Calculated properties

We ran r2SCANh on Zn₁₆Hf₇RuO₃₂ [C2/m, no. 12] (remark: the magnetic order is undecided) and found that its largest local moment is 1.21 μB and its saturation magnetic polarisation Js is 0.03 T.

When full-Heusler Co₂TiSi is calculated with r²SCAN, the largest local moment is 1.17 μB, the saturation magnetic polarisation Js is 0.50 T, the magnitude of the spin polarisation P at the Fermi energy is 100 % and the energy by which FM order is favored over the best competing order is 144 meV per magnetic atom. In experiments on it, the saturation moment per atom is 0.4725 μB (polycrystal, 2 K, SQUID-VSM saturation magnetization).